We ran r²SCAN on Li$_{3}$AuS$_{2}$ in R32, No. 155 and found that its V/N is 21.9 Å^3/atom. In the lab, Li3AuS2 (Ibam) shows a volume of 17.04 Å³/atom (153 K, diffraction). We ran MACE-MPA-0 (machine-learned potential) on Na$_{2}$LiNiH$_{6}$ in Fm$\bar{3}$m, No. 225 (under an applied pressure of 6 GPa) and found that its V/N is 8.1 Å^3/atom. We ran GGA-PBEsol on α-B2O3 in P3121 (started as P31) and found that its V/N is 9.1 Å^3/atom. In the lab, it shows a volume of 9.05 Å³/atom (diffraction). When Ga$_{8}$Te$_{3}$Se$_{5}$ in P3m1, No. 156 is calculated with PET-MAD-S 1.6+D3(BJ) (machine-learned potential), the V/N is 26.5 Å^3/atom. When Ca2Pd3AgIn4 in P-4m2 is calculated with MACE-MPA-0 (machine-learned potential), the V/N is 23.2 Å^3/atom. We ran rev-vdW-DF2 on La2CAt2 in P-3m1 and found that its V/N is 32.6 Å^3/atom. When Zn$_{2}$Ga$_{2}$S$_{5}$ in P6$_{3}$/mmc, No. 194 is calculated with rev-vdW-DF2, the V/N is 19.6 Å^3/atom. We ran LAK on Al4CO4 in Cmc21 (+1% biaxial strain in the (001) plane) and found that its V/N is 12.6 Å^3/atom. Experiment gives unstrained Al4CO4 (Cmc21) a volume of 12.46 Å³/atom (diffraction). We ran MEAM (force field) on MnNi$_{2}$ in C2/m, No. 12 (under uniaxial strain of +1.5% in the [010] direction) and found that its V/N is 11.5 Å^3/atom. When Ru$_{2}$AgCu$_{4}$ in R3m, No. 160 ((0001)-plane biaxial strain: +1.5%) is calculated with GGA-PBEsol, the V/N is 13.1 Å^3/atom. When 84R-SiC is calculated with GGA-PBEsol, the V/N is 10.3 Å^3/atom. Experiment gives SiC (R3m) a volume of 10.35 Å³/atom (diffraction). When TiPt$_{6}$Sn in P4/mmm, No. 123 is calculated with r²SCAN, the V/N is 15.7 Å^3/atom. We ran r²SCAN on TiGeSe in P4/nmm, No. 129 and found that its V/N is 17.1 Å^3/atom. We ran GGA-PBEsol on Rh$_{7}$Sn$_{3}$ in C2/m, No. 12 (under uniaxial strain of +3% in the [010] direction) and found that its V/N is 15.5 Å^3/atom. We ran HSE06+D3 on GeH$_{3}$F$_{2}$NOS in P$\bar{1}$, No. 2 (under an applied pressure of 0.5 GPa) and found that its V/N is 13.3 Å^3/atom. When In$_{3}$Ga$_{5}$Sb$_{5}$As$_{3}$ in Pmm2, No. 25 ((100)-plane biaxial strain: +1.5%) is calculated with PET-MAD-S 1.6 (machine-learned potential), the V/N is 29.3 Å^3/atom. When C in I4/mmm is calculated with rVV10, the V/N is 7.4 Å^3/atom. In experiments on C (Fd-3m), the volume is 5.67 Å³/atom (323 K, diffraction). When CaLaRu$_{4}$Ge$_{4}$ in P4/mmm, No. 123 is calculated with HSE, the V/N is 18.3 Å^3/atom. We ran PET-OMat-S (machine-learned potential) on HgAlSbSe in R3m, No. 160 and found that its V/N is 30.4 Å^3/atom. When CrB-type NbB is calculated with r²SCAN, the V/N is 11.4 Å^3/atom. When it is measured, the volume is 11.39 Å³/atom (diffraction). When W$_{2}$AlPt in Pmmm, No. 47 is calculated with r2SCAN-L, the V/N is 15.4 Å^3/atom. We ran r²SCAN on Hf$_{5}$TiRh$_{8}$In$_{2}$ in P2/m, No. 10 ((100)-plane biaxial strain: +2.4%) and found that its V/N is 17.3 Å^3/atom. When SiI$_{3}$F in Pnma, No. 62 (under an applied pressure of 4.5 GPa) is calculated with r2SCAN+D3(BJ), the V/N is 29.2 Å^3/atom. When Ti5In in Cmmm (+0.75% uniaxial strain along [010]) is calculated with PET-MAD-S 1.6 (machine-learned potential), the V/N is 17.9 Å^3/atom.